Calculated properties

[PBE] Cd2Co3O5 in I-4m2: theoretical bandgap energy = 0.00 eV
[Stillinger-Weber (force field)] Hg7 Se3 Te5 Zn1 in No. 160: C44 = 14.36 GPa, Poisson's ratio (Voigt–Reuss–Hill average) = 0.344, longitudinal sound speed in the polycrystalline material = 2.948 km s⁻¹, aggregate shear-wave velocity VS = 1.438 km s⁻¹, elastic Debye temperature θD = 153.4 K
[WC] Ga1 N3 Sc2 in No. 139: volume = 10.8 Å^3/atom
[PBEsol] Zr5Te4 in I4/m: ΔEf = -0.92 eV atom⁻¹
[GW (G0W0@PBE)] ordered Zn0.5Hg0.5S in No. 115, cell parameters taken from CdHgS2: theoretical bandgap energy = 0.77 eV
[HSE06] tungsten disulfide (WS2), free-standing 2D crystal: ionization energy = 6.10 eV
[PBEsol] Hg1 N2 Si1 in No. 156 (remark: doubtful): density of electronic states g(E) within roughly 0.2 eV on either side of the Fermi level = 0.085 states/eV per atom
[r2SCAN] Hf1 O6 Sr2 Ti1 in No. 123: mass density = 6.375 g/cm3, ⟨dNN⟩ = 2.138 Å, lattice constant a = 4.027 Å, c = 7.991 Å, average distance from the Hf site to its 6 nearest neighbors = 2.034 Å
[PBE] HoMn3InSe6 in P1: lattice constant a = 7.314 Å, b-axis length = 7.400 Å, c = 7.708 Å
[PET-MAD-S 1.6 (machine-learned potential)] PbZrO3 in Amm2, +2.4% biaxial strain in the (001) plane: E_strain = 13.78 meV atom⁻¹, average in-plane stress (σxx + σyy)/2 (tensile > 0) = 6.129 GPa
[PET-OMat-S (machine-learned potential)] Al3 Ga1 In2 P6 in No. 8, uniaxially strained by -1% along [010]: volume = 22.5 Å^3/atom
[LDA] indium phosphide (InP) in No. 194: density of electronic states g(E) within roughly 0.2 eV on either side of the Fermi level = 0.360 states/eV per atom, ⟨vF⟩ = 7.062 10⁵ m/s, polycrystalline shear modulus in the Voigt-Reuss-Hill approximation = 29.87 GPa, VRH Young's modulus = 80.24 GPa, energy relative to zinc blende = 242.2 meV atom⁻¹ [lab value: InP (zincblende, F-43m): shear modulus 36.5 GPa (isotropic polycrystal average), Young's modulus 92 GPa (single crystal, 300 K, any direction within (111) plane, derived from measured elastic constants, ultrasound velocity)]
[PBE+D3(BJ)] AuInAsBr in P3m1: mass density = 6.418 g/cm3, ⟨dNN⟩ = 2.645 Å, lattice constant a = 4.345 Å, c = 7.382 Å, average distance from the Br site to its 3 nearest neighbors = 2.913 Å
[PBE] wurtzite gallium nitride in No. 186, biaxially strained by -1.5% in the (0001) plane: strain component in the direction normal to (0001) = 0.681 %
[GFN1-xTB (tight binding)] ordered NiGe0.125Si0.875 in No. 6, biaxially strained by -2% in the (100) plane (remark: doubtful: it relaxed to a cell whose proportions differ from the given one's by over 8%): E_strain = 3.516 meV atom⁻¹, average in-plane stress (σxx + σyy)/2 (tensile > 0) = -2.108 GPa
[PBE] Sn3GeO8 in C2/m, +2% biaxial strain in the (001) plane: harmonic mean of the directional hole effective masses = 2.058 m₀
[PBEsol] Cd1 H2 O2, free-standing 2D crystal, -2% in-plane biaxial strain: CBM depth below vacuum = 2.02 eV
[vdW-DF] Cu1 Ni1 Pd1 Sn1 in No. 216, pressure: 5 GPa: theoretical bandgap energy = 0.00 eV
[MACE-MPA-0 (machine-learned potential)] SiGe in Pmma, +1% biaxial strain in the (010) plane (remark: without LO-TO splitting): maximum zone-center phonon frequency (no LO-TO splitting) = 398 cm⁻¹ [lab value: Si0.5Ge0.5 (diamond-type random alloy, Fd-3m): highest zone-centre phonon 490 cm⁻¹ (film, 300 K, Raman scattering)]
[rev-vdW-DF2] zinc blende ZnS (remark: doubtful: it includes the strain energy of another functional's geometry): E − E(P63mc, form 1) = -1.01 meV atom⁻¹
[PET-OMat-S (machine-learned potential)] O5 Pb2 W1 in No. 12: volume = 18.9 Å^3/atom
[PBE+D3(BJ)] ordered In0.75Ga0.25Se in No. 156, uniaxial [0001] strain of +1%, laterally clamped: ⟨dNN⟩ = 2.618 Å, shortest Ga nearest-neighbour distance = 2.540 Å, first-shell Ga bond distance (max.) = 2.632 Å
[PBE] NiPt3Si4 in Pm, +3% biaxial strain in the (100) plane, other dimensions held: density of electronic states g(E) within roughly 0.2 eV on either side of the Fermi level = 0.323 states/eV per atom, average in-plane stress (σxx + σyy)/2 (tensile > 0) = 9.766 GPa
[optB88-vdW] InGaAsSb in R3m, +2% biaxial strain in the (10-10) plane: volume = 31.3 Å^3/atom